Calculated properties

Crystal & Symmetry & Functional & Result & expt. \\
\hline
tetragonal PbY4Te3 & I4/mmm & r²SCAN+rVV10 & formation energy per atom -1.42 eV per atom & - \\
monoclinic CeTe2O6 & P21/c & r2SCAN meta-GGA & modulus of elasticity in shear 21 GPa; Young's modulus 53 GPa & - \\
tetragonal InAsO4 & I-4 & HSE06 hybrid DFT & formation energy per atom -1.39 eV per atom & InAsO4 (phase not stated): formation enthalpy = -233.8 kcal/mol (298 K) \\
orthorhombic LiZr3NiPt2AlSn2 & Imm2 & GGA-PBEsol & formation energy per atom -0.87 eV per atom & - \\
B2 FeCo & Pm-3m & BEEF-vdW & net magnetic moment μ 2.30 μB per atom & net moment = 2.42 μB/atom (at room temperature, by vibrating sample magnetometry, on an annealed powder) \\
monoclinic Ga2Se5 & C2/m & rev-vdW-DF2 & average volume per atom 24.9 Å³ per atom & - \\
monoclinic Ba5Ti4O11(O2)2 & C2/m & HSE06 hybrid DFT & computed E_gap 2.78 eV & - \\
tetragonal Ti2CuHg & P4mm & r2SCAN meta-GGA & net magnetic moment μ 0.03 μB per atom & - \\
orthorhombic InRh3Te2S3 & P212121 & HSE06 hybrid DFT & computed minimum direct band gap 0.83 eV & - \\
cubic Ta4Ni25 & I-43m & r2SCAN meta-GGA & mass density 11.03 g cm⁻³; ΔE vs. competing phases 72 meV per atom; energy of cohesion 5.22 eV per atom; total DOS at the Fermi energy 1.10 per eV per atom & - \\
monoclinic Zn2SnSiN4 & Pc & r²SCAN+rVV10 & mass density 5.92 g cm⁻³; ΔE vs. competing phases 11 meV per atom; energy of cohesion 4.43 eV per atom & - \\
Sr3HgSnS4F4 & C2221 & r2SCAN meta-GGA & bulk modulus B 38 GPa & - \\